compound, symmetry, system, functional, result, measured
Na2MnSnSe4, I-4, "neutral Na vacancy (site 2 of 2), 32-atom cell", DD-r²SCANH, calculated widest gap near the Fermi level 2.139 eV; net spin moment of the cell 1 μB; largest spin moment on one atom 4.485 μB, -
SrTiO3, R-3, -, HSE06, volume 13 Å³ per atom, SrTiO3 (Pm-3m): volume 11.91 Å³/atom (diffraction)
Co2Pt3Ni, P-3, -, PBEsol+DMFT, largest lasting moment of a d shell in the paramagnet 1.472 μB; largest instantaneous moment of a d shell 1.866 μB, -
HfZr4C2N3, I4mm, "substitutional Ti on the Zr site (Ti_Zr) (site 3 of 4), sublattice concentration 1/20", BEEF-vdW, density of states within about 0.4 eV of the Fermi level 0.276 states/eV per atom, -
cubic La2O3, -, "neutral La vacancy defect (v_La) (site 1 of 2), 40-atom supercell, La-rich conditions", r2SCAN, formation energy 14.1 eV, -
Sc3Sb2S, P-3m1, "neutral S vacancy, 24-atom cell", HSE06, density of states within about 0.4 eV of the Fermi level 0.318 states/eV per atom, -
Pt3Cu2Al3, P4mm, "neutral Cu vacancy (next to 4 Al and 8 Pt), 32-atom cell", r2SCAN, mean outward shift of the defect site's first shell of neighbours -0.032 Å; largest shift of a host atom 0.104 Å, -
Sc2GaAlN4, C2/m, "(010) surface, 4.6 Å film", PBEsol, electron affinity 3.3 eV, -
tavorite LiFeSO4F, P-1, -, HISS, calculated gap between filled and empty levels 5.811 eV; largest spin moment on one atom 3.603 μB, -
CrFe2Rh3, Cmmm, "(010) surface, 5.6 Å film", PBEsol+DMFT, largest lasting moment of a d shell in the paramagnet 3.446 μB; largest instantaneous moment of a d shell 3.735 μB, -
HgZn2Te3, P3m1, -, PET-OMat-S (machine-learned potential), elastic constant C44 16.35 GPa; Poisson's ratio (Hill average) 0.299; longitudinal speed of sound in a polycrystal 3.177 km/s; transverse speed of sound in a polycrystal 1.702 km/s; elastic Debye temperature 178.4 K, -
RbZnP, P63/mmc, -, HSE06, formation energy -0.5 eV per atom, -